trigonal In₂Al₂NP₃ in P3m1, trigonal, (112̄0) slab, 3.8 Å thin film / PBEsol / ionization energy: 5.63 eV
BaPdS₂, thin (110)-oriented layer, approx. thickness 11 Å, Sr instead of the outermost Ba / TASK / ionization energy: 3.63 eV
monoclinic STO (SrTiO₃) in P2₁/m, monoclinic, (010) slab, 5.8 Å thin film / PBEsol / ionization energy: 5.14 eV; vs experiment: SrTiO3 (cubic perovskite, Pm-3m): ionisation energy = 7.5 eV ((001) face, photoelectron spectroscopy)
Cu2ZnSiS3Se in Cm, (010) surface, 3.7 Å film / r2SCAN+D3(BJ) / ionization energy: 5.75 eV
thorium nitride iodide (ThNI), 2D sheet / TASK / ionization energy: 6.25 eV
CaOCl, Vac_Cl× in a sheet, 24-atom host supercell / r2SCAN (remark: doubtful) / ionization energy: 6.93 eV
FrLuSe2, (11-20) film, about 8 Å thick (on the ordered crystal's own axes) / PBEsol / ionization energy: 4.20 eV
rhombohedral MgLa₂MnO₆ in R3̄, rhombohedral, (112̄0) slab, 8.2 Å thin film / PBEsol / ionization energy: 5.42 eV
monoclinic CdHgZnS₃ in P2₁, monoclinic, (100) slab, 6.0 Å thin film / r2SCAN+D3(BJ) / ionization energy: 6.05 eV
KTlO2 in R-3m, (11-20) surface, 3.4 Å film / r2SCAN / ionization energy: 4.68 eV
orthorhombic TlPS₃ in Immm, orthorhombic, (110) slab, 10.2 Å thin film / optB88-vdW / ionization energy: 5.83 eV
ZnO2 in Pa-3, (110) surface, 8.6 Å film / LAK / ionization energy: 5.65 eV
La4N2SSe2 in C2/m, (010) surface, 4.0 Å film / HSE06 / ionization energy: 4.09 eV
monoclinic Cs₂BeO₂ in C2/m, monoclinic, (010) slab, 8.8 Å thin film / HSEsol / ionization energy: 3.79 eV
KMnCl3 in P4/mbm, (100) surface, 3.4 Å film / HSE06 (remark: not the ground state) / ionization energy: 6.17 eV
Ca3N2 in C2/m, (100) surface, 19.4 Å film / PBEsol / ionization energy: 2.59 eV
wurtzite AlP in P63mc, (11-20) surface, 3.9 Å film / HSE06@PBE / ionization energy: 6.47 eV
tetragonal Pb₃SnS₂Se₂ in P4/mmm, tetragonal, (110) slab, 6.0 Å thin film / HSE06 / ionization energy: 4.68 eV
trigonal Hf₃S₅Te in P31m, trigonal, 2D sheet, 1L / mBEEF / ionization energy: 6.36 eV
ZnAlPS, (11-20) film, about 13 Å thick (on the ordered crystal's own axes) / TASK / ionization energy: 6.20 eV
CsRbTlSb in Imm2, (010) surface, 6.2 Å film / optB88-vdW / ionization energy: 1.72 eV
tetragonal ordered AlP₀.₄Sb₀.₆ in I4̄m2, tetragonal, (100) slab, 6.2 Å thin film / HSE06 / ionization energy: 5.16 eV
tetragonal Ba₃ZnN₂O in P4/mmm, tetragonal, (110) slab, 14.4 Å thin film / WC / ionization energy: 2.44 eV
Cd4HgS3Se2 in Imm2, (100) surface, 8.4 Å film / HSEsol / ionization energy: 6.40 eV
Cu2CdIn2Se5 in Cm, (010) surface, 8.3 Å film / HSE06 / ionization energy: 5.58 eV
orthorhombic Mg₂HgS₃ in Fdd2, orthorhombic, (010) slab, 12.1 Å thin film / HSE12 / ionization energy: 7.10 eV
orthorhombic ScCuSnSe₂Te in Cmcm, orthorhombic, (010) slab, 13.4 Å thin film / r2SCAN / ionization energy: 4.12 eV
Ra₂TeH₂, thin (101)-oriented layer, around 8 Å in thickness, indices relative to the ordered structure's axes, outermost H exchanged for I / PBEsol / ionization energy: 4.20 eV
monoclinic NaLiZnSe₂ in C2/m, monoclinic, (001) slab, 7.9 Å thin film / r2SCAN+D3(BJ)-ATM / ionization energy: 4.68 eV
B5P2AsSb2 in Imm2, (010) surface, 3.4 Å film / r2SCAN+SOC / ionization energy: 5.28 eV
trigonal CaAg₂S₂ in P3̄m1, trigonal, (112̄0) slab, 10.3 Å thin film / PBEsol / ionization energy: 4.73 eV
Sb₂Te₅, Sb_Te× (4-fold site) in a sheet, 35-atom host supercell / HISS / ionization energy: 5.53 eV